DFT results

formula; space group; system; theory; remark; result; observed
Fe4ZrSi3; P4/mmm; -; SevenNet-0 (machine-learned potential); -; "Hill-averaged shear modulus GH 70.47 GPa; E_VRH 194.2 GPa; second-order elastic constant C11 393.4 GPa; second-order elastic constant C12 220.3 GPa; second-order elastic constant C13 226.8 GPa; second-order elastic constant C33 284.7 GPa"; -
HfMnGe (hafnium manganese germanide); P-62m, hexagonal; -; r²SCAN; doubtful: two programs disagree under PBEsol; unit-cell edge length a 6.754 angstrom; a = 6.699, c = 3.803 Å
cubic spinel MgV2O4; -; -; LDA (VWN); not the ground state; net magnetization 0.50 μB per atom; -
Sr2LaCu intermetallic; P4mm, tetragonal; -; HSE; -; V/N 38.6 Å^3/atom; -
BeZnGe2Sb3P; P1, triclinic; at the lattice parameters of BeZnSi2Sb3P; SG4; doubtful: the gap is so narrow that the bands may be crossed or inverted; theoretical minimum direct band gap 0.419 eV; -
YScInN3 (yttrium scandium indium nitride); P3m1, trigonal; biaxially strained by -0.75% in the (10-10) plane; PET-MAD-S 1.6 (machine-learned potential); -; V/N 12.7 Å^3/atom; -
V2Ag intermetallic; Fmmm, orthorhombic; -; r²SCAN+SOC; without LO-TO splitting; highest-frequency Γ mode without LO–TO splitting 306 1/cm; -
MnAlSn; I4mm; -; r²SCAN; -; min. optical phonon freq. at Γ (imag. as negative) 176.8 1/cm; -
BaPdLi2 intermetallic; R-3m, rhombohedral; at the lattice parameters of BaPdAg2; DFT-LDA; -; "D(E) averaged from about 0.2 eV below to about 0.2 eV above EF 0.648 states/eV per atom; mean Fermi velocity ⟨vF⟩ 3.233 10⁵ m/s"; -
In4AlSbP4; Imm2; -; BEEF-vdW; -; "directional harmonic mean hole mass ⟨1/mh*⟩⁻¹ 0.106 m_e; mixing energy relative to In4AlSb5 and In4AlP5 in the Imm2 structure 30.12 meV per atom"; -
solid hydrogen peroxide (HO); -; at 4 GPa; r²SCAN+D3(BJ); -; theoretical minimum direct band gap 5.508 eV; -
BaV2P2; I4/mmm; -; GGA-PBEsol; -; theoretical band gap 0.00 eV; -
Ti2RhCuAl2 intermetallic; P-6m2, hexagonal; -; r²SCAN+SOC; -; formation energy from the elements -0.56 eV/atom; -
PdCu intermetallic; R-3m, rhombohedral; -; r²SCAN; -; "density ρ 10.56 g/cm³; average nearest-neighbor distance ⟨dNN⟩ 2.627 angstrom; unit-cell edge length a 2.703 angstrom; c 12.68 angstrom; Cu-site bond length averaged over the 12 nearest neighbours 2.665 angstrom"; -
Na2HfBrI5; I4mm; -; r²SCAN; doubtful; CBM effective mass 1.17 m_e; -
IrAlO4 (iridium aluminum oxide); I4_1md, tetragonal; -; GGA-PBEsol; -; "second-order elastic constant C33 482.1 GPa; second-order elastic constant C44 134.7 GPa; Poisson's ratio (Hill) 0.292; polycrystalline longitudinal sound velocity 7.163 km/s; shear sound speed (polycrystalline) 3.882 km/s; Debye temperature ΘD from the average sound velocity 604.2 K"; -
FeB-type HfSi; -; under +1.12% shear between [010] and [100]; PET-MAD-S 1.6 (machine-learned potential); -; min. optical phonon freq. at Γ (imag. as negative) 107.1 1/cm; -
Sr2HfS4 (strontium hafnium sulfide); Pbam, orthorhombic; -; GGA-PBEsol; -; CBM effective mass 0.52 m_e; -
Ti3O (titanium oxide); R-3c, rhombohedral; -; HISS; -; theoretical band gap 0.00 eV; -
LiCu2BiS4; I-42m; -; HSE; -; formation energy from the elements -0.43 eV/atom; -
AlRhF6 (aluminum rhodium fluoride); R-3, rhombohedral; uniaxially strained by -3% along [1-100]; r²SCAN; without LO-TO splitting; highest-frequency Γ mode without LO–TO splitting 657 1/cm; -
Si; C2/m; +2% uniaxial strain along [100]; HSE; -; theoretical minimum direct band gap 1.208 eV; unstrained Si (Fd-3m): smallest direct gap = 3.5 eV (single crystal, approximate)
AgHg2InS4; I-42m; +3% uniaxial strain along [001], other dimensions held; r²SCAN; without LO-TO splitting; highest-frequency Γ mode without LO–TO splitting 295 1/cm; -
HfNbCSn; P-6m2; -; r²SCAN+SOC; -; D(E) averaged from about 0.2 eV below to about 0.2 eV above EF 0.557 states/eV per atom; -
ordered Hg0.4Zn0.6Se0.8Te0.2; R3m, rhombohedral; biaxially strained by +0.5% in the (0001) plane; GGA-PBEsol; -; V/N 26.2 Å^3/atom; -
Ga4As2BiP; I-4, tetragonal; biaxially strained by +0.8% in the (110) plane; GGA-PBEsol; -; min. optical phonon freq. at Γ (imag. as negative) 59.26 1/cm; -
Gd3ScC; Pm-3m; -; GGA-PBEsol; -; theoretical band gap 0.00 eV; -
L12 Cu3Al; Pm-3m; -; HSE12s; -; "D(E) averaged from about 0.2 eV below to about 0.2 eV above EF 0.225 states/eV per atom; mean Fermi velocity ⟨vF⟩ 14.03 10⁵ m/s"; -
Sc2S2Te; P-3m1, trigonal; -; GGA-PBEsol; -; formation energy from the elements -1.65 eV/atom; -
ordered CuScS0.5Te1.5; C2, monoclinic; biaxially strained by +1.5% in the (100) plane; r²SCAN+D3(BJ); -; "strain energy 3.057 meV per atom; mean in-plane stress σ∥ (positive = tensile) 1.403 GPa"; -
CaHfO3 (calcium hafnium oxide); R-3c, rhombohedral; -; vdW-DF-cx; -; theoretical minimum direct band gap 4.161 eV; -
Sr2PdAuN (strontium palladium gold nitride); P4/mmm, tetragonal; -; PET-MAD-S 1.6 (machine-learned potential); -; K0 66 GPa; -